{"compound": "NbN (niobium nitride)", "space_group": "Fm-3m, no. 225", "method": "GGA-PBEsol", "density of states N(E) averaged over approximately EF ± 0.4 eV [states/eV per atom]": 0.443, "highest phonon frequency at q = 0 for the cell used in the calculation [cm⁻¹]": 470.2}
{"compound": "CuS2", "space_group": "Pa-3", "method": "r²SCAN+D4", "density of states N(E) averaged over approximately EF ± 0.4 eV [states/eV per atom]": 0.498}
{"compound": "Bi2RuFeO6", "space_group": "R3, no. 146", "method": "r²SCAN", "remark": "not the ground state", "density of states N(E) averaged over approximately EF ± 0.4 eV [states/eV per atom]": 0.347, "spin polarization near the Fermi level [%]": -93.11, "largest local magnetic moment (spin contribution) [μ_B]": 3.715}
{"compound": "MgTiCu2", "space_group": "P4/mmm, no. 123", "system": "Ta_Ti, 12.5% Ta doping", "method": "GGA-PBE", "density of states N(E) averaged over approximately EF ± 0.4 eV [states/eV per atom]": 0.696, "spin polarization near the Fermi level [%]": 8.56, "total spin moment ms of the cell [μ_B]": 3.771, "largest local magnetic moment (spin contribution) [μ_B]": 0.375}
{"compound": "LuLaTe6", "system": "atomically thin sheet, +2.4% in-plane biaxial strain", "method": "GGA-PBEsol", "remark": "doubtful", "density of states N(E) averaged over approximately EF ± 0.4 eV [states/eV per atom]": 0.324}
{"compound": "Rh3Al", "space_group": "P6_3/mmc, no. 194", "system": "neutral Al_Rh, supercell of 24 atoms", "method": "SCAN", "density of states N(E) averaged over approximately EF ± 0.4 eV [states/eV per atom]": 0.837}
{"compound": "TiCo", "space_group": "Pm-3m, no. 221", "system": "Mg_Ti, 1 of 16 replaced", "method": "GGA-PBEsol", "density of states N(E) averaged over approximately EF ± 0.4 eV [states/eV per atom]": 0.995, "spin polarization near the Fermi level [%]": 15.38, "total spin moment ms of the cell [μ_B]": 9.68, "largest local magnetic moment (spin contribution) [μ_B]": 0.736}
{"compound": "Pt2Ge", "space_group": "P31m, no. 157", "system": "Ga_Ge (site 2 of 2), 1 of 9 replaced", "method": "LAK", "density of states N(E) averaged over approximately EF ± 0.4 eV [states/eV per atom]": 0.243}
{"compound": "VPt3", "space_group": "Pm-3m", "system": "W substituting for V, 1 in 8", "method": "GGA-PBE", "density of states N(E) averaged over approximately EF ± 0.4 eV [states/eV per atom]": 1.024, "spin polarization near the Fermi level [%]": 67.73, "total spin moment ms of the cell [μ_B]": 10.78, "largest local magnetic moment (spin contribution) [μ_B]": 1.597}
{"compound": "TaNb2MoAl12", "space_group": "Pmmm, no. 47", "system": "neutral v_Al (site 3 of 6), supercell of 32 atoms", "method": "GGA-PBEsol", "density of states N(E) averaged over approximately EF ± 0.4 eV [states/eV per atom]": 0.282}
{"compound": "RuCuAl4", "space_group": "P4/nmm, no. 129", "system": "Mn_Ru, 1 of 4 replaced", "method": "GGA-PBE", "density of states N(E) averaged over approximately EF ± 0.4 eV [states/eV per atom]": 0.501, "spin polarization near the Fermi level [%]": -12.05, "largest local magnetic moment (spin contribution) [μ_B]": 2.402}
{"compound": "Ni3Fe", "space_group": "P4/mmm, no. 123", "system": "+2.4% biaxial strain in the (001) plane", "expt.": "unstrained Ni3Fe (Pm-3m): ordered moment 2.75 μB (for Fe, neutron diffraction)", "method": "GGA-PBEsol", "density of states N(E) averaged over approximately EF ± 0.4 eV [states/eV per atom]": 0.887, "spin polarization near the Fermi level [%]": -58.75, "largest local magnetic moment (spin contribution) [μ_B]": 2.861}
{"compound": "InSn", "space_group": "P4/mmm, no. 123", "method": "revPBE", "density of states N(E) averaged over approximately EF ± 0.4 eV [states/eV per atom]": 0.536}
{"compound": "Ta2VCN2", "space_group": "P3m1, no. 156", "method": "SCAN", "density of states N(E) averaged over approximately EF ± 0.4 eV [states/eV per atom]": 0.438}
{"compound": "Li3Ag", "space_group": "Fm-3m, no. 225", "system": "neutral v_Ag, supercell of 32 atoms", "method": "WC", "density of states N(E) averaged over approximately EF ± 0.4 eV [states/eV per atom]": 0.368}
{"compound": "Pd", "space_group": "Fm-3m", "system": "Cu substituting for Pd, 6.25% Cu", "method": "GGA-PBEsol", "remark": "doubtful", "density of states N(E) averaged over approximately EF ± 0.4 eV [states/eV per atom]": 1.489}
{"compound": "PdCoSi4", "space_group": "P4/mmm, no. 123", "system": "Cu_Co, 25% Cu doping", "method": "AM05", "density of states N(E) averaged over approximately EF ± 0.4 eV [states/eV per atom]": 0.297}
{"compound": "NbTiO4", "space_group": "Cm, no. 8", "method": "r²SCAN", "remark": "doubtful", "density of states N(E) averaged over approximately EF ± 0.4 eV [states/eV per atom]": 0.369}
{"compound": "Pt3CuAl4", "space_group": "R3", "system": "Cd substituting for Al (next to 2 Cu and 5 Pt), 25% Cd", "method": "MS2", "remark": "doubtful: the average over energy may be far from the value at the Fermi level itself, and can even change the other way", "density of states N(E) averaged over approximately EF ± 0.4 eV [states/eV per atom]": 0.223}
{"compound": "Ta3CN2", "space_group": "R32, no. 155", "method": "GGA-PBEsol", "density of states N(E) averaged over approximately EF ± 0.4 eV [states/eV per atom]": 0.417, "highest phonon frequency at q = 0 for the cell used in the calculation [cm⁻¹]": 651.4, "alloy formation enthalpy from the P-6m2 parent compounds TaN and TaC [meV/atom]": -33.27}
{"compound": "EuMnCoAs2", "space_group": "I-4m2, no. 119", "system": "Ge_As, 25% Ge doping", "method": "GGA-PBEsol", "remark": "doubtful", "density of states N(E) averaged over approximately EF ± 0.4 eV [states/eV per atom]": 1.196, "spin polarization near the Fermi level [%]": 49.04}
{"compound": "CoNiSi4", "space_group": "R-3m", "system": "Ge substituting for Si (4-fold site), 25% Ge", "method": "rSCAN", "density of states N(E) averaged over approximately EF ± 0.4 eV [states/eV per atom]": 0.196}
{"compound": "HfTi3N4", "space_group": "P4/mmm, no. 123", "system": "neutral v_Ti (site 1 of 2), supercell of 32 atoms", "method": "GGA-PBEsol", "density of states N(E) averaged over approximately EF ± 0.4 eV [states/eV per atom]": 0.366}
{"compound": "InAu2Bi", "space_group": "P-6m2, no. 187", "method": "RPBE", "density of states N(E) averaged over approximately EF ± 0.4 eV [states/eV per atom]": 0.351}